Simulation summary

Q: What does optB88-vdW give for α-strontium orthophosphate?
A: The C33 is 200 GPa, the C44 is 46.2 GPa and the C66 is 46.0 GPa.

Task: estimate the rev-vdW-DF2 result for akimotoite (magnesium metasilicate).
Answer: polycrystalline shear modulus G 124 GPa, Young's modulus (isotropic average) 307 GPa, Poisson's ratio of a randomly oriented polycrystal 0.240, C11 430 GPa, C12 142 GPa and C13 75.2 GPa
Experimentally, it has a shear modulus of 132 GPa (ilmenite structure, 298 K, isotropic average), a Poisson's ratio of 0.24 (akimotoite), a C11 of 472 GPa (ilmenite, single crystal), a C12 of 153 GPa (single crystal, Brillouin spectroscopy at room conditions) and a C13 of 70 GPa (ilmenite structure, 298 K). Experimentally, MgSiO3 (phase not stated) has a Young's modulus of 90 GPa (ceramic).

Q: What does optB86b-vdW give for C15 Co2Sc?
A: The formation energy per atom is -0.38 eV per atom.
In the lab, Co2Sc (Fd-3m) shows a formation enthalpy of -97.49 kJ/mol, or -0.3368 eV/atom (powder, direct synthesis calorimetry).

Q: What does revPBE+D3 give for Th3P4-type La3Se4?
A: The vL is 4.14 km/s, the transverse sound velocity is 2.22 km/s and the Debye temperature (ΘD) is 251 K.
In the lab, it shows a Debye temperature of 201 K (calorimetric, low-temperature heat capacity).

Task: estimate the vdW-DF3-opt2 result for wadeite-type potassium tetrasilicate.
Answer: calculated VBM–CBM gap 4.74 eV

Task: estimate the MS2 result for NdPO4 (space group P21/c).
Answer: formation energy per atom -3.08 eV per atom
In the lab, it shows a formation enthalpy of -1965 kJ/mol (monazite, powder, 298.15 K, high temperature drop solution calorimetry).

Task: estimate the revPBE result for GdB6 (space group Pm-3m) (remark: in its own antiferromagnetic order).
Answer: net magnetic moment μ 0.00 μB per atom

Task: estimate the optB88-vdW result for sodium ferrite (NaFeO2) (space group No. 33).
Answer: formation energy per atom -1.72 eV per atom
Experimentally, it has a formation enthalpy of -698.3 kJ/mol, or -1.809 eV/atom (orthorhombic, 298 K).

Task: estimate the PBE0 result for rhombohedral antimony tritelluride.
Answer: calculated smallest direct gap 1.25 eV

Q: What does vdW-DF3-opt2 give for spinel cobalt(II,III) sulfide?
A: The net magnetic moment μ is 0.00 μB per atom.

Q: What does BLYP give for rock-salt KBr (space group Fm-3m)?
A: The vL is 2.94 km/s, the transverse sound velocity is 1.69 km/s and the Debye temperature (ΘD) is 162 K.
Experiment gives it a longitudinal speed of sound of 3.032 km/s (NaCl structure, polycrystal, derived from elastic constants and density, VRH average), a transverse speed of sound of 1.695 km/s (isotropic speed) and a Debye temperature of 174 K (cubic).

Q: What does hybrid DFT (HSE06) give for barium zinc oxysulfide (BaZnOS) (space group No. 63) (on the r2SCAN structure)?
A: The calculated VBM–CBM gap is 3.41 eV.
Experimentally, it has a band gap of 3.9 eV (powder, diffuse reflectance).

Task: estimate the r2SCANh result for rock-salt ytterbium(II) sulfide (space group No. 225).
Answer: cell volume per atom 22.3 Å³ per atom
Experimentally, YbS (Fm-3m) has a volume of 22.87 Å³/atom (diffraction).

Task: estimate the r2SCAN0 result for rutile ferrous fluoride (remark: in its own antiferromagnetic order).
Answer: net magnetic moment μ 0.00 μB per atom
Experiment gives FeF2 (amorphous) a saturation moment per atom of 1.3 μB (film, approximate; saturated at high field, below 21 K, magnetization).

Task: estimate the r2SCAN+rVV10 result for α-caesium chloride.
Answer: cell volume per atom 34.1 Å³ per atom
As measured, it has a volume of 35.04 Å³/atom (diffraction).

Task: estimate the vdW-DF-cx result for lanthanum orthophosphate (LaPO4) (space group No. 14).
Answer: incompressibility 115 GPa
When it is measured, the bulk modulus is 125 GPa (single crystal, high-pressure single-crystal X-ray diffraction).

Q: What does r2SCANh give for SnNb2O6 (space group C2/c) (on the r2SCAN structure)?
A: The calculated VBM–CBM gap is 2.49 eV.
Measurements on it find a band gap of 2.4 eV.

Task: estimate the rev-vdW-DF2 result for OsCa3LiO6 (space group No. 167).
Answer: calculated VBM–CBM gap 0.73 eV

Q: What does B3LYP give for nickel thiophosphate (NiPS3) (space group No. 12) (remark: it relaxed far from the starting structure)?
A: The cell length a is 5.956 Å, the b-axis length is 10.316 Å, the c-axis length is 11.371 Å and the angle between the a and c axes is 99.82 °.
As measured, it has a = 5.816, b = 10.074, c = 6.621 Å (monoclinic layered, single crystal, 293 K, single-crystal XRD, on the paper's own axes).

Task: estimate the revPBE+D3 result for LiBa4Ga5Se12 (space group P-421c).
Answer: cell volume per atom 27.0 Å³ per atom
Experimentally, it has a volume of 27.35 Å³/atom (93 K, diffraction).

Task: estimate the hybrid DFT (HSE06) result for selenium(IV) oxide (SeO2) (space group No. 135).
Answer: calculated smallest direct gap 5.60 eV

Q: What does rVV10 give for rutile chromium(IV) oxide (space group No. 136)?
A: The vL is 8.97 km/s, the transverse sound velocity is 4.85 km/s and the Debye temperature (ΘD) is 740 K.

Task: estimate the revPBE, Reuss's bound, as under hydrostatic pressure result for K2SO4 (space group Pnma).
Answer: incompressibility 16 GPa

Q: What does optB86b-vdW give for CsCl-type AgLa?
A: The cell length a is 3.781 Å.
When AgLa (Pm-3m) is measured, a = 3.78 Å (CsCl type, 298 K).

Task: estimate the rev-vdW-DF2 result for β-pyrochlore Os2KO6.
Answer: cell volume per atom 14.5 Å³ per atom
As measured, it has a volume of 14.25 Å³/atom (diffraction).

Task: estimate the DFT (r2SCAN) result for gadolinium monoarsenide (GdAs) (space group No. 225).
Answer: cell length a 5.898 Å
When GdAs (Fm-3m) is measured, a = 5.862 Å (298 K).

Q: What does r2SCAN with independent particles and HSE06's gap, where absorption reaches 1 per μm give for monoclinic lanthanum dititanate (on the r2SCAN structure)?
A: The calculated optical gap E_opt is 4.58 eV.
Experiment gives it an optical gap of 4.05 eV (from a Tauc plot, at an unstated temperature, by diffuse reflectance, on a powder).

Task: estimate the an optimally tuned hybrid with spin-orbit coupling result for beta-gallium monosulfide (on the r2SCAN+rVV10 structure).
Answer: calculated VBM–CBM gap 2.76 eV
Experiment gives it a band gap of 2.5 eV.

Task: estimate the G₀W₀@r2SCAN result for silver pyrovanadate (Ag4V2O7) (space group No. 61) (on the r2SCAN structure).
Answer: calculated smallest direct gap 2.75 eV

Task: estimate the DFT-PBE result for perovskite calcium tin oxide.
Answer: cell volume per atom 12.8 Å³ per atom
Experimentally, it has a volume of 12.42 Å³/atom (diffraction).

Task: estimate the BLYP result for Rb(H2SeO3)(HSeO3) (space group P212121).
Answer: formation energy per atom -1.00 eV per atom

Task: estimate the HSE06+D3 result for Re3B (space group No. 63).
Answer: formation energy per atom -0.29 eV per atom